[GFN1-xTB (tight binding)] W2Mo2S7Te in P3m1, +1.5% biaxial strain in the (0001) plane: computed direct band gap = 0.560 eV
[GGA-PBEsol] InCuO in Cmme, at 10 GPa: density of electronic states g(E) within roughly 0.2 eV on either side of the Fermi level = 0.156 states/eV per atom
[PET-OMat-S (machine-learned potential)] CaAg in Cmcm: mean atomic volume = 27 Å3/atom; vs experiment: volume = 27.05 Å³/atom (diffraction)
[HSE06@PBE] ordered Ge0.125Si0.875C in P3m1, -0.75% uniaxial strain along [0001]: computed energy gap = 2.9 eV
[GGA-PBE] W2MoSi6 in C222, +2.4% biaxial strain in the (001) plane: computed energy gap = 0.0 eV
[GGA-PBE] HoNi4In4Ga4 in I4/mmm: mean atomic volume = 17 Å3/atom
[PET-OMat-S (machine-learned potential)] WSiC2 in P63mc, +3% biaxial strain in the (0001) plane: mean atomic volume = 12 Å3/atom
[PBE+U] BaCr2Mo2O11 in R-3m: mean atomic volume = 16 Å3/atom
[HSE] Pb2ZrTiO6 in Fm-3m, on the lattice of Ba2ZrTiO6: computed direct band gap = 3.846 eV
[GGA-PBEsol] Sr2ScNbO6 in P4/mmm: theoretical density = 5.155 g cm⁻³, average nearest-neighbor distance = 2.127 Å, a = 4.032 Å, lattice parameter c = 8.108 Å, mean distance d_avg of the 6 nearest atoms from the Sc site = 2.052 Å
[LDA] CdSn2O3 in C2/m, +2.4% uniaxial strain along [010]: computed energy gap = 1.0 eV
[r²SCAN+D3(BJ)] RuO4 in C2/c, -1.5% biaxial strain in the (100) plane: strain energy = 1.223 meV per atom, average in-plane stress (tensile positive) = -0.582 GPa
[r²SCAN] CuZnO2 in R3m: density of electronic states g(E) within roughly 0.2 eV on either side of the Fermi level = 0.659 states/eV per atom
[GGA-PBE] Mn3Fe2O5 in R-3m: density of electronic states g(E) within roughly 0.2 eV on either side of the Fermi level = 0.648 states/eV per atom, spin polarisation near the Fermi level = -6.15 %, maximum local spin moment = 4.015 Bohr magnetons
[PBE+D3(BJ)] HfVSe4 in P2/m: mean atomic volume = 21 Å3/atom
[LDA] WZ GaAs, -1.5% uniaxial strain along [11-20]: a = 3.968 Å, lattice parameter c = 6.557 Å, theoretical density = 5.426 g cm⁻³, average nearest-neighbor distance = 2.424 Å, minimum first-shell distance around As = 2.424 Å, longest As bond length in the first coordination shell = 2.445 Å; vs experiment: unstrained GaAs (P63mc): a = 3.989, c = 6.564 Å (powder); unstrained GaAs (phase not stated): density = 5.34 g/cm³ (single crystal, 4 K)